With DFT-PBEsol, we obtain for Ba2AlBiO6 [Fm-3m] an average volume per atom of 13.3 A^3/atom. Calculations on D022 MoNi₃ [I4/mmm] with MACE-MPA-0 (machine-learned potential) yield an average volume per atom of 12.0 A^3/atom. When MoNi3 (Pmmn) is measured, the volume is 11.90 Å³/atom (diffraction). With MS1, we obtain for elemental gallium [Cmcm] an average volume per atom of 18.3 A^3/atom. As measured, Ga (Cmcm) has a volume of 18.68 Å³/atom (257 K, diffraction). With DFT-HSE06, we obtain for rutile-type zirconium oxide an average volume per atom of 12.8 A^3/atom. Experiment gives ZrO2 (P21/c) a volume of 11.72 Å³/atom (diffraction). With DFT (LDA), we obtain for AlIn₂PSb₂ [Cm] (pressurized to 1 GPa) an average volume per atom of 28.2 A^3/atom. With DFT-r2SCAN, we obtain for AsIr₂O₈P [Imm2] an average volume per atom of 9.8 A^3/atom. With OFR2, we obtain for chromium monoselenide [P6₃/mmc] (remark: not the ground state) an average volume per atom of 18.4 A^3/atom. Measurements on it find a volume of 17.97 Å³/atom (diffraction). With PBEsol+D3(BJ), we obtain for AcScTeO6 [P312] (+2% uniaxial strain along [0001]) an average volume per atom of 14.5 A^3/atom.